* Sc₂CrMn₂Fe (C2/m, No. 12): DFT-r2SCAN (remark: doubtful; without LO-TO splitting) highest-frequency Γ mode without LO–TO splitting 302 cm-1
* Li₂Ga (Cmcm, No. 63), ε_[010] = +2%, uniaxial: DFT (LDA) (remark: without LO-TO splitting) highest-frequency Γ mode without LO–TO splitting 445 cm-1
* TiAuSi₂ (P4/mmm, No. 123): DFT-PBEsol (remark: without LO-TO splitting) highest-frequency Γ mode without LO–TO splitting 305 cm-1
* hcp hafnium (P6₃/mmc, No. 194), (10-10) in-plane biaxial strain of +0.5%: DFT-PBEsol (remark: without LO-TO splitting) highest-frequency Γ mode without LO–TO splitting 101 cm-1
* bismuth selenide (Bi₂Se₃) (R-3c, No. 167): DFT-r2SCAN (remark: without LO-TO splitting) highest-frequency Γ mode without LO–TO splitting 173 cm-1 [measured: Bi2Se3 (R-3m): highest zone-centre phonon 173 cm⁻¹ (Raman)]
* cesium lead bromide (CsPbBr₃) (R-3c, No. 167): DFT-r2SCAN (remark: without LO-TO splitting) highest-frequency Γ mode without LO–TO splitting 158 cm-1
* YAgSn₂S₄ (P2/m, No. 10), ε_[001] = -1%, uniaxial: DFT-PBEsol (remark: without LO-TO splitting) highest-frequency Γ mode without LO–TO splitting 280 cm-1
* selenium disulfide (SeS₂) (P1, No. 1): rVV10 (remark: doubtful: it relaxed to a cell whose proportions differ from the given one's by over 8%; without LO-TO splitting) highest-frequency Γ mode without LO–TO splitting 422 cm-1
* Y₂SbO₂ (I4/mmm, No. 139), in the Y₂BiO₂ lattice: DFT-HSE06 (remark: without LO-TO splitting) highest-frequency Γ mode without LO–TO splitting 537 cm-1
* LiGaSeS (I2₁2₁2₁, No. 24), (001) in-plane biaxial strain of +1.5%: DFT-HSE06 (remark: without LO-TO splitting) highest-frequency Γ mode without LO–TO splitting 344 cm-1
* Pt₂Cu₅Ni (I4/mmm, No. 139): DFT-PBEsol (remark: without LO-TO splitting) highest-frequency Γ mode without LO–TO splitting 262 cm-1
* zinc silicate (Zn₂SiO₄) (Cmmm, No. 65): DFT-PBEsol (remark: without LO-TO splitting) highest-frequency Γ mode without LO–TO splitting 848 cm-1
* LaIrGa₃ (I4mm, No. 107): DFT-HSE06 (remark: without LO-TO splitting) highest-frequency Γ mode without LO–TO splitting 230 cm-1
* TaPt₃ (Pm-3m, No. 221): SevenNet-l3i5 (machine-learned potential) (remark: without LO-TO splitting) highest-frequency Γ mode without LO–TO splitting 158 cm-1
* ordered Cd₀.₇₅Hg₀.₂₅SbAs (R3m, No. 160), (0001) in-plane biaxial strain of +1.5%: DFT-PBEsol (remark: without LO-TO splitting) highest-frequency Γ mode without LO–TO splitting 163 cm-1
* HfTa2Nb3N6 (P-6m2): PET-OMat-S (machine-learned potential) (remark: without LO-TO splitting) highest-frequency Γ mode without LO–TO splitting 652 cm-1
* xenon (Xe) (P6₃/mmc, No. 194), at a pressure of 3 GPa: SevenNet-l3i5+D3(BJ) (machine-learned potential) (remark: without LO-TO splitting) highest-frequency Γ mode without LO–TO splitting 73 cm-1
* Ba₃Sc₂Cu₂O₅S₂ (I4/mmm, No. 139), -2.25% strain along [001], no Poisson relaxation: DFT-r2SCAN (remark: without LO-TO splitting) highest-frequency Γ mode without LO–TO splitting 733 cm-1
* In2Ga3N3Sb2 (R3m): DFT-r2SCAN (remark: without LO-TO splitting) highest-frequency Γ mode without LO–TO splitting 708 cm-1
* TiVGe (I4/mmm, No. 139), ε_[100] = +1%, uniaxial: DFT-r2SCAN (remark: without LO-TO splitting) highest-frequency Γ mode without LO–TO splitting 322 cm-1
* ordered Al₀.₂₅In₀.₇₅P₀.₅As₀.₂₅Sb₀.₂₅ (P1, No. 1), ε_[010] = -1%, uniaxial: DFT-PBEsol (remark: without LO-TO splitting) highest-frequency Γ mode without LO–TO splitting 406 cm-1
* In3AlNP3 (Cm), +5.4% shear strain between [001] and [010]: MACE-MPA-0 (machine-learned potential) (remark: without LO-TO splitting) highest-frequency Γ mode without LO–TO splitting 491 cm-1
* TiAu₅ (Cmmm, No. 65): DFT-HSE06 (remark: without LO-TO splitting) highest-frequency Γ mode without LO–TO splitting 205 cm-1
* Na2H2ClF3 (Pm), +4.5% biaxial strain in the (001) plane, other dimensions held: MACE-MPA-0 (machine-learned potential) (remark: without LO-TO splitting) highest-frequency Γ mode without LO–TO splitting 1764 cm-1